Q: What does r2SCAN50 give for indium(II) sulfide [Pnnm]?
A: The cell volume per atom is 24.7 Å3/atom.
In the lab, InS (Pnnm) shows a volume of 23.29 Å³/atom (diffraction).

Q: What does DFT (PBEsol) give for the Nb-Co-Mo compound NbCoMo4 [Cmm2] (+2.4% biaxial strain in the (001) plane)?
A: The cell volume per atom is 15.1 Å3/atom.